At the r2SCAN+rVV10 level, titanium(IV) sulfide (TiS2) (space group #164) (ε_biax = -3% in the (0001) plane) shows a theoretical E_g of 0.00 eV. In experiments on unstrained TiS2 (P-3m1), the band gap is 0.2 eV (approximate, degenerate semiconductor).
According to GGA-PBEsol, zinc blende gallium(III) nitride (under uniaxial strain of +1.5% in the [111] direction) has an energy relative to the unstrained structure of 2.795 meV per atom and a uniaxial tensile stress (negative in compression) of 5.378 GPa.
At the GGA-PBEsol level, wurtzite-derived zinc silicon nitride shows a maximum first-shell bond length around zinc of 2.046 angstrom.
According to GGA-PBEsol, NbTi3Si2Ge2 (space group Pmmm) (+1.5% uniaxial strain along [010]) has a theoretical E_g of 0.00 eV.
According to r²SCAN, lithium metatantalate (LiTaO3) (space group #167) (at p = 8 GPa) has a theoretical E_g of 3.88 eV. When LiTaO3 (R3c) at ambient pressure is measured, the band gap is 4.7 eV.
According to MS2, W3MoS6Se2 (space group #44) has a theoretical minimum direct energy gap of 1.220 eV.
According to GFN1-xTB (tight binding), 8H-carborundum (ε_biax = +1% in the (0001) plane) has a theoretical minimum direct energy gap of 2.844 eV. Experiment gives unstrained SiC (cubic, F-43m) a smallest direct gap of 6.0 eV (300 K).
At the GGA-PBE level, wurtzite InN (space group P63mc) shows a density of 6.691 g/cm^3, a ⟨d_NN⟩ of 2.179 angstrom, a cell length a of 3.575 angstrom, a c of 5.778 angstrom and a mean In-site bond distance (CN = 4) of 2.182 angstrom. Measurements on InN (P63mc) find a density of 6.88 g/cm³ (hexagonal, 298 K) and a = 3.533, c = 5.693 Å (300 K).
According to GGA-PBEsol, Y2ScAlO6 (space group R-3) has an E_f of -3.51 eV per atom.
At the HSE level, Sn2ZnCd3SSe5 (space group P3m1) shows a theoretical minimum direct energy gap of 1.512 eV.
At the HSE03 level, AgCrHfS4 (space group P2/m) (+0.8% uniaxial strain along [100]) shows a highest spin moment of any atom of 3.053 μB.
According to GGA-PBEsol, InAlB2N4 (space group R3m) has a lowest zone-center optical phonon frequency (negative if imaginary) of 91.81 cm-1.
At the r²SCAN level, a sheet of InGaSSe (remark: doubtful) shows an ionisation energy of 5.97 eV.
At the HSE level, Zn2ScAl3O8 (space group #166) shows a theoretical E_g of 5.45 eV.
According to LAK, LaAlSc2O6 (space group P4/mmm) (remark: doubtful: it includes the strain energy of another functional's geometry) has an E_f of -2.71 eV per atom.
According to HSE06@PBE, SbTaBr8 (space group #10) has a theoretical E_g of 1.16 eV.
According to GW (G₀W₀@PBE), alpha-CsSnI3 (space group Pm-3m) (+1.6% uniaxial strain along [001]) has a theoretical E_g of 0.78 eV.
At the r²SCAN level, antifluorite dipotassium telluride shows a cell length a of 8.184 angstrom, a density of 2.494 g/cm^3 and a ⟨d_NN⟩ of 3.544 angstrom. Experimentally, it has a = 8.152 Å (antifluorite) and a density of 2.51 g/cm³ (fluorite, X-ray).
At the GGA-PBE level, KLaSn2O6 (space group #38) (ε_biax = -2% in the (010) plane) shows a m_h* (harmonic average over directions) of 1.792 m_0 and a mean biaxial stress (tension positive) of -6.135 GPa.
At the PBEsol+U level, HfZrTi2O8 (space group #21) shows an atomic volume of 12.8 Å3/atom.
According to GGA-PBEsol, InGaN2 (space group #156) (under uniaxial strain of +1.2% in the [0001] direction) has a theoretical E_g of 0.22 eV. In the lab, In0.5Ga0.5N (alloy, wurtzite, P63mc) shows a band gap of 1.75 eV (film, 295 K, optical absorption).
At the GGA-PBEsol level, LaTiSi2 (space group Pmn21) (-0.5% biaxial strain in the (001) plane) shows an atomic volume of 19.5 Å3/atom.
At the DFT-LDA level, SiGe (space group Cm) (+3% uniaxial strain along [100], other dimensions held) shows a ⟨d_NN⟩ of 2.386 angstrom, a shortest bond length from Si to its first coordination sphere of 2.343 angstrom and a maximum first-shell bond length around silicon of 2.444 angstrom.
According to rev-vdW-DF2, HgZnSeTe (space group P3m1) (-1.5% biaxial strain in the (11-20) plane) (remark: without LO-TO splitting) has a highest phonon wavenumber at q = 0 (without LO–TO splitting) of 205 cm-1.